LDA gives CaCl2-type CaBr2 [Pnnm] a formation energy of -2.06 eV/atom. Experimentally, it has a formation enthalpy of -682.8 kJ/mol. vdW-DF-cx predicts that cubic BaZrO3 (remark: the highest polar mode's) has a TO phonon at Γ of 511 cm⁻¹. r2SCANh predicts that rhombohedral B4C [R-3m] has a static dielectric constant of 8.3. Experimentally, B4C (R-3m) has a static permittivity of 10 (rhombohedral). rVV10 gives GaAs a volume of 24.2 Å³/atom. As measured, it has a volume of 22.59 Å³/atom (diffraction). PBE+D3 gives BIBO (BiB3O6) a static dielectric constant of 9.0. Measurements on BiB3O6 (C2) find a static permittivity of 13.8 (α, single crystal, 298 K, eps33 component, constant stress, impedance method). r2SCANh, Reuss's bound, as under hydrostatic pressure predicts that hexagonal Cs2W3O9(TeO3) [P63] has a bulk modulus of 46 GPa. B3LYP predicts that alpha-KLuW2O8 has a theoretical least direct gap of 5.38 eV. BLYP gives CuFeS2 [I-42d] a spin moment of Fe of 3.03 μB. As measured, it has an ordered moment of 3.85 μB (chalcopyrite, tetragonal, for Fe, powder neutron diffraction). r2SCAN+D4 gives zabuyelite (Li2CO3) a lattice constant a of 8.316 Å, a lattice constant b of 4.965 Å, a lattice constant c of 6.079 Å and a cell angle β of 114.34 degrees. When it is measured, a = 8.345, b = 4.975, c = 6.16 Å (4 K, neutron powder diffraction, on the paper's own axes). r2SCAN+rVV10 gives VAu2 [Cmcm] a volume of 16.4 Å³/atom. When it is measured, the volume is 15.93 Å³/atom (diffraction). optB88-vdW gives Si a bulk modulus of 88 GPa. In the lab, it shows a bulk modulus of 97.9 GPa (298 K, adiabatic, Voigt-Reuss-Hill average). PBEsol with ACBN0's U's gives monoclinic Zn2MoO4(TeO3) [P21] (on the r2SCAN structure) a theoretical band gap of 3.63 eV. r2SCAN gives 1T-VSe2 [P-3m1] a formation energy of -0.84 eV/atom. PBE+D3 gives rhombohedral Li2WO4 [R-3] a volume of 13.6 Å³/atom. In the lab, it shows a volume of 13.61 Å³/atom (diffraction). LAK gives IrSb3 [Im-3] a formation energy of -0.39 eV/atom. When it is measured, the formation enthalpy is -182 kJ/mol (powder, high-temperature direct synthesis calorimetry). OFR2 predicts that α-Co [P63/mmc] has a magnetic moment of 1.62 μB/atom. In the lab, it shows a saturation moment per atom of 1.7 μB (bulk). HSEsol gives InTe-II (remark: without LO-TO splitting) a highest zone-center phonon of 86 cm-1. MS2 gives fcc Sr a volume of 54.2 Å³/atom. As measured, it has a volume of 56.32 Å³/atom (diffraction). r2SCAN+D4 gives orthorhombic TiOBr [Pmmn] a theoretical band gap of 0.29 eV. When it is measured, the band gap is 1.65 eV (bulk). G0W0@r2SCAN gives monoclinic CaAlSiN3 [Cc] (on the r2SCAN structure) a theoretical least direct gap of 5.81 eV. In experiments on CaAlSiN3 (alloy, Cmc21), the band gap is 5.0 eV. LDA gives scheelite-type PbWO4 [I41/a] an electronic permittivity of 5.28. Experiment gives PbWO4 (I41/a) an electronic permittivity of 4.3 (single crystal, in the basal plane, 293 K, infrared reflectivity oscillator fit). HSEsol gives rhombohedral BiI3 [R-3] a formation energy of -0.50 eV/atom. In the lab, it shows a formation enthalpy of -150 kJ/mol, or -0.389 eV/atom (298 K). r2SCAN-L gives rock salt MgS [Fm-3m] a TO phonon at Γ of 241 cm⁻¹. Experiment gives it a zone-centre TO phonon of 251 cm⁻¹ (NaCl type). B3LYP predicts that cubic UO [Fm-3m] has a formation energy of -2.74 eV/atom.